Within r²SCAN, Ca3CuN2O (space group P4/mmm) (+2% uniaxial strain along [001]) is found to have a theoretical energy band gap of 0.00 eV. Y₂CoCu (space group No. 123) was studied in SevenNet-l3i5 (machine-learned potential) (remark: not the ground state), where its bulk modulus K equals 82 GPa. VIr₃ (space group No. 221) (external pressure of 2 GPa) was studied in SCAN, where its atomic volume equals 13.2 Å³/atom. Experimentally, VIr3 (Pm-3m) at ambient pressure has a volume of 13.83 Å³/atom (diffraction). Within GGA-PBEsol, Mn₅Ir (space group No. 123) (remark: doubtful) is found to have a N(E) within ~0.2 eV of E_F of 1.236 states/eV per atom, a spin polarization around the Fermi energy of -11.60 %, a largest atomic spin magnetic moment of 2.598 Bohr magnetons, an E_MAE (easy axis > 0) of -0.344 meV atom⁻¹, a magnetocrystalline anisotropy energy density (positive for an easy axis) of -4.692 MJ/m³ and an orbital magnetic moment of the most magnetic element of 0.008 Bohr magnetons. Within mBEEF, AmOCl (americium(III) oxychloride) (space group No. 129) (remark: doubtful) is found to have a N(E) within ~0.2 eV of E_F of 1.494 states/eV per atom and a spin polarization around the Fermi energy of 100 %. Within MGGAC, EuOBr (europium(III) oxybromide) (space group No. 129) (uniaxial [001] strain of +0.8%) is found to have a net magnetic moment μ of 2.00 μB/atom. Within r²SCAN, TaNbCN (space group No. 166) (uniaxial [0001] strain of +3.6%) is found to have an atomic volume of 11.2 Å³/atom. Within PBEsol+DMFT, VSn₂TaTe₇Se (space group No. 6) (external pressure of 8 GPa) is found to have a theoretical energy band gap of 0.00 eV. Ba₂CoAuN (space group No. 123) was studied in GGA-PBEsol, where its bulk modulus K equals 69 GPa. Within r²SCAN, La₄Ir₃Ge (space group No. 25) (external pressure of 3 GPa) is found to have a N(E) within ~0.2 eV of E_F of 0.524 states/eV per atom. Zn₂La₃YO₈ (space group No. 38) was studied in GGA-PBEsol, where its formation energy from the elements equals -2.83 eV atom⁻¹. Pt2Pd2Fe5 (space group C2/m) was studied in EAM (force field) (remark: without LO-TO splitting), where its ω_max(Γ) equals 247 1/cm. Ti₂Se₃ (space group No. 166) was studied in rVV10, where its atomic volume equals 21.2 Å³/atom. Cu₂In₂SnSb (space group No. 160) was studied in HSE (remark: without LO-TO splitting), where its ω_max(Γ) equals 156 1/cm. Within AM05, chalcopyrite CuBSe₂ (space group No. 122) (external pressure of 6 GPa) is found to have an orientationally averaged effective hole mass (harmonic average) of 0.354 m_e. Pb₇S₆Te (space group No. 166) was studied in BLYP (remark: doubtful: it includes the strain energy of another functional's geometry), where its formation energy from the elements equals -0.55 eV atom⁻¹.